Simulation summary

## KNaTiWN4 (space group I-4)
MACE-MPA-0 (machine-learned potential) results
ΔE_f: -0.83 eV per atom

## InAl2GaAsBi3 (space group Pm), at 3 GPa
SOGGA results
cell volume per atom: 28.8 A^3/atom

## Sn2PbSi5 (space group Cmm2), on the lattice of Sn2GeSi5
DFT (r2SCAN) results
⟨d_NN⟩: 2.425 Å
mean Pb-site bond distance (CN = 4): 2.634 Å

## YSc2InP (space group P4/mmm)
MS-B86bl results
cell volume per atom: 25.6 A^3/atom

## PbBe4SSe4 (space group I-4m2), on the lattice of CdBe4SSe4
DFT (PBEsol) results
remark: without LO-TO splitting
top zone-centre optical mode: 596 1/cm

## ZrMoN (space group P4/nmm)
PET-MAD-S 1.6 (machine-learned potential) results
K_0: 233 GPa

## LiPtF6 (space group R-3)
DFT (r2SCAN) results
electronic DOS in a window of about ±0.2 eV centered on the Fermi energy: 1.053 states/eV per atom

## HfMo5Ge2 (space group P-4m2)
MS-B86bl results
cell volume per atom: 15.5 A^3/atom

## YScIn (space group P4/nmm)
DFT (r2SCAN) results
electrical resistivity at 300 K: 135.6 micro-ohm cm

## In4N3Sb (space group P3m1)
DFT (r2SCAN) results
calculated VBM–CBM gap: 0.00 eV

## Zn4Ag3 (space group I4/mmm)
r2SCAN+SOC results
electronic DOS in a window of about ±0.2 eV centered on the Fermi energy: 0.248 states/eV per atom

## AuCuAl (space group Ama2)
r2SCAN+SOC results
electronic DOS in a window of about ±0.2 eV centered on the Fermi energy: 0.264 states/eV per atom

## HgZn4Se2Te3 (space group R3m), -2.4% uniaxial strain along [11-20]
Stillinger-Weber (force field) results
cell volume per atom: 26.7 A^3/atom

## Al4P2AsSb (space group Pmm2), at 0.5 GPa
DFT (r2SCAN) results
lowest q = 0 optical phonon frequency ν_opt (minus sign if imaginary): 76.01 1/cm
Tr(κ_L)/3 at room temperature: 39.75 W m-1 K-1
orientation-averaged phonon thermal conductivity at room temperature for isotopically pure material: 40.42 W m-1 K-1

## K3VSe4 (space group I-43m)
rVV10 results
calculated VBM–CBM gap: 0.94 eV

## NbVB2 (space group Pmc21)
HISS results
cell volume per atom: 10.0 A^3/atom

## In3Ga4P4As3 (space group R3m)
hybrid DFT (HSE06) results
calculated VBM–CBM gap: 0.91 eV

## CdAgCu (space group I4mm)
r2SCAN+D3(BJ)-ATM results
electronic DOS in a window of about ±0.2 eV centered on the Fermi energy: 0.258 states/eV per atom
direction-averaged Drude plasma frequency: 8.991 eV
basal-plane Drude plasma energy ħω_p: 9.251 eV
c-axis unscreened plasma energy: 8.448 eV
directionally averaged resistivity–mean free path product: 8.395 10⁻¹⁶ Ω m²
in-plane ρλ product: 7.980 10⁻¹⁶ Ω m²

## Zr3C2 (space group P-3m1), +1.5% biaxial strain in the (11-20) plane
hybrid DFT (HSE06) results
calculated VBM–CBM gap: 0.00 eV

## pyrochlore Lu2Ti2O7
DD-RSH-CAM results
calculated lowest direct band-gap energy E_dir: 5.530 eV

## SnI2 (space group P3m1), +1.12% shear strain between [0001] and [1-100]
r2SCAN+rVV10 results
remark: without LO-TO splitting
top zone-centre optical mode: 152 1/cm

## Ba2ZrTiO6 (space group Fm-3m), +1.5% uniaxial strain along [111]
DFT (PBEsol) results
remark: doubtful: two programs disagree under PBEsol
static k value: 145.4

## ScVO4 (space group Cmcm)
DFT-LDA results
calculated VBM–CBM gap: 3.05 eV
experimental value: ScVO4 (I41/amd): optical gap = 3.49 eV (77 K, lowest band of the luminescence excitation spectrum)

## Mg2Y6Ga3Si (space group I4mm), -2.4% biaxial strain in the (001) plane, other dimensions held
DFT (r2SCAN) results
remark: without LO-TO splitting
top zone-centre optical mode: 255 1/cm

## SnS2 (space group I4/mcm)
RPA@r2SCAN results
ΔE_f: -0.31 eV per atom
experimental value: SnS2 (hexagonal, P-3m1): formation enthalpy = -153.6 kJ/mol, or -0.5307 eV/atom (298.15 K)

## Sn2GeSTe2 (space group Cm)
DFT (PBEsol) results
cell volume per atom: 26.9 A^3/atom

## Ca4Mg2Sb3As (space group Cm)
hybrid DFT (HSE06) results
calculated VBM–CBM gap: 1.47 eV

## MgZnO2 (space group P3m1), 3 + 3 superlattice
DFT (r2SCAN) results
cell volume per atom: 11.8 A^3/atom

## ZnCd3As4O14 (space group C2)
DFT (PBEsol) results
remark: doubtful: the cell and its end members may not have kept one structure
formation energy referenced to the C2/c phases of Zn2As2O7 and Cd2As2O7: 1.014 meV per atom

## Y2ZnAl (space group P4/mmm)
DFT (r2SCAN) results
ΔE_f: -0.45 eV per atom

## CsVTe2 (space group C2/c)
HSE12s results
calculated VBM–CBM gap: 1.12 eV

## ZrAgAl (space group P-6m2), +1.5% uniaxial strain along [0001], other dimensions held
LAK results
electronic DOS in a window of about ±0.2 eV centered on the Fermi energy: 0.550 states/eV per atom
Fermi velocity averaged over the Fermi surface: 4.197 10⁵ m/s
energy difference ΔE with respect to the unstrained lattice: 1.825 meV per atom
uniaxial stress σ (positive in tension): 2.120 GPa